crystal  space group  system  measured  method  remark  average volume per atom [A^3/atom]
silicon monotelluride  F$\bar{4}$3m  -  -  rev-vdW-DF2  -  34.9
VTaNbIr  F-43m  -  -  DFT (PBEsol)  -  15.3
Rb$_{2}$TiBr$_{4}$Cl$_{2}$  I4/mmm  -  -  r2SCAN meta-GGA  -  31.2
Mg3ZnO4  Pm-3m  -3% uniaxial strain along [111]  -  WC  -  9.4
Ga$_{4}$As$_{2}$BiP  I$\bar{4}$  +0.8% (110) biaxial strain  -  PET-OMat-S (machine-learned potential)  -  25.5
MgGeSe$_{2}$  R$\bar{3}$m  -  -  WC  -  21.3
thallium indium disulfide-II  -  -  volume = 23.39 Å³/atom (diffraction)  PET-OMAD-S (machine-learned potential)  -  23.4
CuPbF$_{6}$  R$\bar{3}$  -  -  PET-OMat-S (machine-learned potential)  -  15.2
KCuSe  P$\bar{6}$m2  -  KCuSe (P63/mmc): volume = 24.06 Å³/atom (diffraction)  vdW-DF  -  26.8
ZrV2N3  R32  -  -  r2SCAN meta-GGA  -  9.7
Mg$_{3}$Mn$_{3}$Se$_{4}$Te$_{2}$  P3m1  +2% (0001) biaxial strain  -  HSE06 hybrid DFT  not the ground state  29.2
Rb$_{2}$SeO$_{2}$F$_{4}$  I4/mmm  -  -  CAM-B3LYP  -  17.8
sphalerite-type cadmium telluride  -  -  volume = 34.01 Å³/atom (diffraction)  r2SCAN meta-GGA  -  35.3
LaAg$_{4}$  I4/mmm  -  -  HSE06 hybrid DFT  -  22.4
LiRu$_{2}$B$_{2}$  P4/mbm  -  -  r2SCAN+SOC  -  9.6
LaCuIn3  Fmm2  -  -  BEEF-vdW  -  25.1
Nb4Mo3Pt  Pmmm  +1.5% biaxial strain in the (001) plane  -  r2SCAN+SOC  -  16.9
MgScIrNi  F-43m  -  -  r2SCAN meta-GGA  -  15.2
RbScS$_{2}$  R$\bar{3}$m  -  volume = 23.98 Å³/atom (293 K, diffraction)  DFT-LDA  -  22.7
Ga$_{4}$PAs$_{2}$Sb  Pmm2  -  -  MS1  -  23.7
MgHgSnPbP$_{4}$  I$\bar{4}$  -  -  vdW-DF3-opt1  -  26.0
Pt$_{7}$Cu  Fm$\bar{3}$m  -  volume = 14.77 Å³/atom (diffraction)  rev-vdW-DF2  -  15.0
TiCo$_{2}$Al$_{2}$  I4/mmm  P = 4 GPa  -  MACE-MPA-0 (machine-learned potential)  doubtful: it relaxed to a cell whose proportions differ from the given one's by over 8%  13.2
antiperovskite Co$_{3}$InN  -  -  -  r2SCAN meta-GGA  -  11.2
Si$_{3}$GeSn$_{2}$  P3m1  -0.75% (0001) biaxial strain  -  MACE-MPA-0 (machine-learned potential)  -  25.4
ZnO2  Pa-3  -0.5% biaxial strain in the (110) plane  -  r2SCAN+D4  -  9.5
InN  F-43m  -  InN (P63mc): volume = 15.39 Å³/atom (diffraction)  DFT (PBEsol)  -  15.4
AlB$_{2}$Sb$_{3}$  P3m1  -  -  DFT-LDA  -  20.6
PbZn3Te4  P-43m  -  -  PET-OMat-S (machine-learned potential)  -  34.1
B$_{8}$P$_{5}$Sb$_{3}$  Pm  -  -  r2SCAN meta-GGA  -  13.9
double perovskite Ba$_{2}$ScTaO$_{6}$  -  -  -  BEEF-vdW  -  14.4
Cu$_{2}$SnSSe$_{2}$  Cmc2$_{1}$  -  -  MACE-MPA-0 (machine-learned potential)  -  22.8